Simulation summary

We ran DFT (PBE) on PbSnCs2Cl6 (space group P4/mmm, No. 123) (biaxially strained by +1% in the (001) plane) and found that its mh* (harmonic average over directions) is 0.151 m_e, its energy relative to the unstrained structure is 1.535 meV per atom and its average in-plane stress (tensile positive) is 0.662 GPa.
When Ge3SiO8 (space group Cmmm) is calculated with PBE0@PBE, the calculated electronic band gap is 4.47 eV.
When paraelectric CsH2PO4 is calculated with DFT (PBEsol), the calculated electronic band gap is 5.31 eV.
When Ge4SSeTe2 (space group Pm, No. 6) (biaxially strained by -2% in the (001) plane) is calculated with DFT (r2SCAN), the calculated direct band gap is 0.613 eV.
We ran r²SCAN+D3(BJ) on Mg2Cl3Br (space group P3m1, No. 156) and found that its cell volume per atom is 23.0 Å³ per atom.
We ran GFN1-xTB (tight binding) on NbWS2Se2 (space group P3m1, No. 156) and found that its cell volume per atom is 17.6 Å³ per atom.
When alpha-quartz SiO2 (space group P3221) is calculated with TPSS (remark: doubtful: it includes the strain energy of another functional's geometry), the relative energy vs. the I4/mmm polymorph is 14.08 meV per atom.
We ran MEAM (force field) on wurtzite AlN (under uniaxial strain of -0.75% in the [11-20] direction) and found that its energy relative to the unstrained structure is 0.352 meV per atom and its σ (uniaxial, tension positive) is -1.474 GPa.
When GeSi2N4 (space group Cc, No. 9) is calculated with DFT (PBE), the average electron effective mass is 0.43 m_e.
We ran DFT (PBE) on Mn3S4 (space group Fd-3m, No. 227) (remark: not the ground state) and found that its cell volume per atom is 18.5 Å³ per atom.
We ran GFN1-xTB (tight binding) on Ag (space group R-3m, No. 166) and found that its cell volume per atom is 18.9 Å³ per atom. When Ag (Fm-3m) is measured, the volume is 16.87 Å³/atom (diffraction).
When TiO2 (space group P42/nmc, No. 137) (lattice parameters set to HfO2 values) is calculated with GW (G0W0@PBE), the calculated electronic band gap is 2.90 eV. Experiment gives unstrained TiO2 (tetragonal) a band gap of 3.05 eV.
We ran DFT (LDA) on Ge2Si (space group I-4m2) (-1% biaxial strain in the (001) plane) (remark: without LO-TO splitting) and found that its highest optical phonon frequency at Γ is 409 cm^-1.
When Fe2CuSe4 (space group Fd-3m, No. 227) is calculated with SevenNet-l3i5 (machine-learned potential), the formation energy is -0.29 eV atom⁻¹.
We ran MACE-MPA-0+D3(BJ) (machine-learned potential) on a two-dimensional (2D) nanosheet of Cr2I2ClBr3 (-0.5% in-plane biaxial strain) and found that its energy relative to the unstrained structure is 0.321 meV per atom and its mean in-plane 2D stress (positive = tensile) is -0.230 N/m.
We ran HSE06@PBE on a two-dimensional (2D) nanosheet of GeSb2Te4 and found that its electron affinity χ is 3.86 eV.